{"compound": "orthorhombic RbCaBr3 (rubidium calcium tribromide)", "space_group": "#62", "method": "r2SCAN", "theoretical density [g/cm3]": 3.45, "energy relative to the most stable decomposition products [meV per atom]": -35, "atomization energy per atom [eV/atom]": 3.58}
{"compound": "monoclinic NiRuAs4", "space_group": "#12", "method": "r2SCAN", "mean atomic volume [Å^3/atom]": 17}
{"compound": "tetragonal RbFeF4 (rubidium iron tetrafluoride)", "space_group": "#123", "method": "r2SCAN", "mean atomic volume [Å^3/atom]": 16, "measured": "RbFeF4 (Pbcm): volume = 15.30 Å³/atom (diffraction)"}
{"compound": "monoclinic LaBiSb4", "space_group": "#11", "method": "r2SCAN", "theoretical density [g/cm3]": 7.06, "energy relative to the most stable decomposition products [meV per atom]": 24, "atomization energy per atom [eV/atom]": 3.24, "electronic density of states at the Fermi level N(EF) [per eV per atom]": 0.19}
{"compound": "tetragonal LiBiF6 (lithium hexafluorobismuthate)", "space_group": "#84", "method": "r2SCAN", "incompressibility [GPa]": 8}
{"compound": "trigonal Ba4Mg2O3N2", "space_group": "#164", "method": "r2SCAN", "incompressibility [GPa]": 81}
{"compound": "cubic ZrOs3", "space_group": "#221", "method": "r2SCAN", "theoretical density [g/cm3]": 17.63, "energy relative to the most stable decomposition products [meV per atom]": 299, "atomization energy per atom [eV/atom]": 7.53, "electronic density of states at the Fermi level N(EF) [per eV per atom]": 1.15}
{"compound": "ZnW3N6", "space_group": "P63/mmc", "method": "r2SCAN", "incompressibility [GPa]": 330}
{"compound": "tetragonal Rh2CoGe", "space_group": "#139", "system": "double counting: fixed, kelvin: 600", "method": "PBEsol+DMFT at 600 K with a fixed double counting", "share of the density of states projected onto magnetic ions at the poorer gap edge in dynamical mean-field theory (0 if there is no gap or a wide band sets it) [%]": 0.0, "DMFT average long-lived local moment per Co atom [Bohr magnetons]": 1.9}
{"compound": "monoclinic BaS2 (barium disulfide)", "space_group": "#15", "method": "r2SCAN+rVV10, fully quasi-harmonic", "αV/3 at 300 K (r2SCAN, full QHA) [ppm/K]": 14.0}
{"compound": "Li2VAs2", "space_group": "P-3m1", "method": "r2SCAN", "mean atomic volume [Å^3/atom]": 17}
{"compound": "triclinic MnS4", "space_group": "#1", "method": "PBE", "computed Eg^dir [eV]": 0.26}
{"compound": "monoclinic YAgB4S8", "space_group": "#5", "method": "r2SCAN", "net spin moment [μB per atom]": 0.0}
{"compound": "tetragonal ScMnCo4Al2", "space_group": "#141", "method": "r2SCAN", "formation energy [eV/atom]": -0.4}
{"compound": "ilmenite sodium metaantimonate", "space_group": "#148", "method": "r2SCAN", "theoretical density [g/cm3]": 4.94, "atomization energy per atom [eV/atom]": 4.22, "measured": "density = 4.82 g/cm³ (brizziite, specific gravity)"}
{"compound": "tetragonal YMn2Co2", "space_group": "#139", "method": "PBE", "net spin moment [μB per atom]": 0.0}
{"compound": "rhombohedral UAs (uranium monoarsenide)", "space_group": "#166", "method": "PBE", "theoretical density [g/cm3]": 10.80, "energy relative to the most stable decomposition products [meV per atom]": -62, "atomization energy per atom [eV/atom]": 5.35, "electronic density of states at the Fermi level N(EF) [per eV per atom]": 1.34, "measured": "UAs (Fm-3m): cohesive energy = 1046 kJ/mol (heats of formation); UAs (face-centred cubic, Fm-3m): density = 10.77 g/cm³"}
{"compound": "orthorhombic CuMnSe2", "space_group": "#33", "method": "r2SCAN", "theoretical density [g/cm3]": 5.16, "energy relative to the most stable decomposition products [meV per atom]": 39, "atomization energy per atom [eV/atom]": 3.58, "electronic density of states at the Fermi level N(EF) [per eV per atom]": 0.39}
{"compound": "rhombohedral Pt4Sn6Sb3Te3", "space_group": "#146", "method": "r2SCAN", "formation energy [eV/atom]": -0.4}
{"compound": "monoclinic K2NaBP2", "space_group": "#12", "method": "r2SCAN+rVV10", "net spin moment [μB per atom]": 0.0}
{"compound": "orthorhombic Be3BC", "space_group": "#63", "system": "spin polarization neglected", "method": "r2SCAN", "theoretical density [g/cm3]": 2.31, "atomization energy per atom [eV/atom]": 5.14, "electronic density of states at the Fermi level N(EF) [per eV per atom]": 0.10}
{"compound": "Cs2FeCl4", "space_group": "Pnma", "method": "r2SCAN+rVV10", "incompressibility [GPa]": 16}
{"compound": "orthorhombic TaO2F (tantalum dioxide fluoride)", "space_group": "#62", "method": "r2SCAN+rVV10", "formation energy [eV/atom]": -3.2}
{"compound": "BiOI", "space_group": "R-3m", "method": "DD-r2SCANH with spin-orbit coupling", "bandgap difference (lowest direct − fundamental, DD-r2SCANH) [eV]": 0.24}